Simulation summary

According to r2SCAN+D3(BJ), ordered SnPtS3.5Se0.5 [Cm] (under uniaxial strain of +1.5% in the [100] direction) has a m_h* (harmonic average over directions) of 1.152 m₀, a strain energy per atom of 0.233 meV per atom and an axial stress under uniaxial loading (tensile positive) of 0.283 GPa.

At the r2SCAN+D3(BJ) level, Mg2CaHgO4 [R3m] (under 15 GPa) (remark: doubtful) shows a m_h* (harmonic average over directions) of 2.035 m₀.

According to DFT-LDA, ordered Ba0.5Ca0.5F2 [P4/mmm] (remark: doubtful) has a m_h* (harmonic average over directions) of 2.342 m₀.

According to r2SCAN+rVV10, ordered In0.4Ga0.6P [R3m] has a m_h* (harmonic average over directions) of 0.250 m₀.

At the PBE+U level, TiVO4 [P21/m] (biaxial ε_∥ = -3%, (100) plane) (remark: doubtful: the cells may differ in a second way, such as a distortion that only some of them made, so their differences needn't come from the stated change) shows a m_h* (harmonic average over directions) of 7.468 m₀.

At the DFT (PBE) level, hexagonal InGaO3 [P63/mmc] ((0001) in-plane biaxial strain of +2%, no out-of-plane cell relaxation) shows a m_h* (harmonic average over directions) of 1.531 m₀.

According to revPBE, Li2PbO2 [C2/c] (remark: doubtful) has a m_h* (harmonic average over directions) of 1.605 m₀.

At the r2SCAN+D3(BJ) level, SnCdO2 [P4mm] (with the lattice vectors of SnZnO2) (remark: doubtful) shows a m_h* (harmonic average over directions) of 1.802 m₀.

According to DFT (PBEsol), Cd2ZnS3 [I-4m2] (under uniaxial strain of +1% in the [100] direction) has a m_h* (harmonic average over directions) of 0.312 m₀, a strain energy per atom of 0.366 meV per atom and an axial stress under uniaxial loading (tensile positive) of 0.600 GPa.

According to DFT (r2SCAN), Cd2HgS3 [P3m1] has a m_h* (harmonic average over directions) of 0.189 m₀.

According to PBE+D3(BJ), Cs2CaH2Cl2 [P4/mmm] (on the lattice of Rb2CaH2Cl2) has a m_h* (harmonic average over directions) of 2.496 m₀.

At the DFT (PBEsol) level, Pb2ZrSnO6 [Cm] (-1.2% biaxial strain in the (001) plane) shows a m_h* (harmonic average over directions) of 0.631 m₀, a strain energy per atom of 3.440 meV per atom and an average of the two in-plane principal stresses (tension taken as positive) of -3.041 GPa.

At the DFT-LDA level, Pb2ZrHfO6 [P4/mmm] (remark: doubtful) shows a m_h* (harmonic average over directions) of 0.444 m₀.

According to DFT (PBE), ScBiAl2O6 [R3] has a m_h* (harmonic average over directions) of 1.652 m₀.

According to revPBE+D3(BJ), ordered InGa0.5Al0.5S3 [P-6m2] (under 3 GPa) has a m_h* (harmonic average over directions) of 0.849 m₀.

According to DFT (PBEsol), AgCrS2 [R3m] has a m_h* (harmonic average over directions) of 0.750 m₀ and a highest spin moment of any atom of 2.831 Bohr magnetons. In the lab, AgCrS2 (R3m) shows an ordered moment of 2.66 μB (for Cr, at 1.5 K, by neutron diffraction, on a powder).

According to GLLB-SC, TiO2 [P3221] (remark: doubtful) has a m_h* (harmonic average over directions) of 1.875 m₀. Experimentally, TiO2 (anatase, I41/amd) has a hole mass of 0.8 m_e.

According to DFT (PBE), 14H-SiC [P3m1] (biaxial ε_∥ = -1.5%, (10-10) plane) has a m_h* (harmonic average over directions) of 0.702 m₀ and an average of the two in-plane principal stresses (tension taken as positive) of -8.422 GPa. Experiment gives unstrained SiC (α, P63mc) a hole mass of 1 m_e (weighted average).

According to DFT (r2SCAN), ordered Ta1.5Nb0.5O5 [Pm] (biaxial ε_∥ = +2.4%, (001) plane) (remark: doubtful) has a m_h* (harmonic average over directions) of 5.362 m₀.

According to DFT-LDA, ordered Y3In0.5Ga0.5N4 [C2/m] (under uniaxial strain of +1.6% in the [010] direction) has a m_h* (harmonic average over directions) of 0.557 m₀, a strain energy per atom of 2.311 meV per atom and an axial stress under uniaxial loading (tensile positive) of 3.532 GPa.

According to DFT (PBE), ordered Zr0.5Ti0.5O2 [P21] (remark: doubtful) has a m_h* (harmonic average over directions) of 3.279 m₀.

At the DFT (PBEsol) level, Na2TiO3 [C2/c] (+1% [001] uniaxial strain, lateral dimensions fixed) (remark: doubtful) shows a m_h* (harmonic average over directions) of 1.430 m₀.

According to PBEsol+D3(BJ), SiO2 [C2/c] (-4.5% uniaxial strain along [010]) (remark: doubtful) has a m_h* (harmonic average over directions) of 3.346 m₀.

According to DFT (PBEsol), PbZn3Se2Te2 [Pm] has a m_h* (harmonic average over directions) of 0.476 m₀.

At the DFT (r2SCAN) level, ordered In0.5GaAl0.5O3 [R3] (under uniaxial strain of -0.5% in the [1-100] direction) (remark: doubtful) shows a m_h* (harmonic average over directions) of 1.744 m₀.

At the GLLB-SC level, ordered W0.5Mo0.5SeTe [P-6m2] (biaxial ε_∥ = +1%, (0001) plane) (remark: doubtful) shows a m_h* (harmonic average over directions) of 0.937 m₀.

At the DFT (r2SCAN) level, RbAgO [I4/mmm] (remark: doubtful) shows a m_h* (harmonic average over directions) of 4.132 m₀.

According to DFT (PBEsol), NaLiS2 [P63/mmc] (-1.6% uniaxial strain along [1-100]) has a m_h* (harmonic average over directions) of 0.664 m₀, a strain energy per atom of 0.734 meV per atom and an axial stress under uniaxial loading (tensile positive) of -0.713 GPa.

According to DFT (PBE), ZrGeO4 [P-4m2] (remark: doubtful) has a m_h* (harmonic average over directions) of 1.604 m₀.

At the DFT-LDA level, CaMg2Bi2 [P-3m1] (+3% uniaxial strain along [0001]) shows a m_h* (harmonic average over directions) of 0.109 m₀, a strain energy per atom of 4.411 meV per atom and an axial stress under uniaxial loading (tensile positive) of 1.712 GPa. As measured, unstrained CaMg2Bi2 (P-3m1) has a hole mass of 0.46 m_e (single crystal, density-of-states mass from room-temperature Seebeck and Hall data).

At the r2SCAN+D3(BJ) level, Zr3S2Se4 [P-3m1] shows a m_h* (harmonic average over directions) of 0.291 m₀.

At the optB88-vdW level, KLa2TaO6 [P21/c] (remark: doubtful) shows a m_h* (harmonic average over directions) of 3.140 m₀.